According to r²SCAN, Ag₃HgNb₆ (No. 38) has an atomic volume of 18.0 Å3/atom.
According to PBEsol, ordered Cd₂Si₀.₅Ge₀.₅Se₄ (No. 38) has an atomic volume of 27.5 Å3/atom.
According to HSE06+D3(BJ), PtSTe (No. 8) has an atomic volume of 21.4 Å3/atom.
According to MACE-MPA-0 (machine-learned potential), Bi₂CeLi₃ (No. 12) has an atomic volume of 23.9 Å3/atom. Experiment gives Bi2CeLi3 (P-3m1) a volume of 23.63 Å³/atom (200 K, diffraction).